Simulation summary

| Crystal | Space group | Case | Method | Remark | ω_max(Γ) [cm⁻¹] | measured |
|---|---|---|---|---|---|---|
| intermetallic W₂PtNi | Pmm2 | - | MACE-MPA-0 (machine-learned potential) | without LO-TO splitting | 178 | - |
| MgCoGe | P4/nmm | +1.5% biaxial strain in the (001) plane, other dimensions held | HISS | without LO-TO splitting | 303 | - |
| NaTlSe₂S | Cm | - | PET-OMAD-S (machine-learned potential) | doubtful: it relaxed to a cell whose proportions differ from the given one's by over 8%; without LO-TO splitting | 312 | - |
| ordered Si₀.₅Ge₀.₁₂₅Sn₀.₃₇₅ | P2 | +2.4% uniaxial strain parallel to [001] | PBEsol | without LO-TO splitting | 410 | - |
| intermetallic WFe₂Ni | I4/mmm | - | r2SCAN | without LO-TO splitting | 266 | - |
| Hg2STe | Pmn21 | at 1.5 GPa | PBEsol | without LO-TO splitting | 262 | - |
| LuBi₂O₄Cl | P4/mmm | at the lattice parameters of SmBi₂O₄Cl | PET-OMat-S (machine-learned potential) | without LO-TO splitting | 515 | - |
| indium gallium phosphide (In₂GaP₃) | I4̄m2 | at 2 gigapascals | r2SCAN | without LO-TO splitting | 360 | - |
| ordered Ba₀.₅Sr₀.₅CaGe | Pmn2₁ | - | r2SCAN | without LO-TO splitting | 192 | - |
| 2H-Ge | - | under biaxial strain of -1.2% in the (112̄0) plane | vdW-DF3-opt2 | without LO-TO splitting | 291 | unstrained Ge (4-layer polytype, P63/mmc): highest zone-centre phonon = 299 cm⁻¹ (powder, Raman) |
| indium telluride (InTe) | C2/m | at the lattice parameters of InSe | HSE06+D3(BJ) | without LO-TO splitting | 245 | - |
| intermetallic Y₂CuAu | Fm3̄m | at the lattice parameters of Y₂CuGa | HSE06 | without LO-TO splitting | 165 | - |
| intermetallic Zr₄AuCu | Cmmm | - | PBEsol | without LO-TO splitting | 212 | - |
| intermetallic IrCu₂Al₄ | Cmmm | - | PBEsol | without LO-TO splitting | 392 | - |
| TaNbMoRh | P4mm | - | HSE06 | without LO-TO splitting | 263 | - |
| ordered Si₀.₅Ge₀.₅O₂ | P1 | - | PBEsol | without LO-TO splitting | 1086 | - |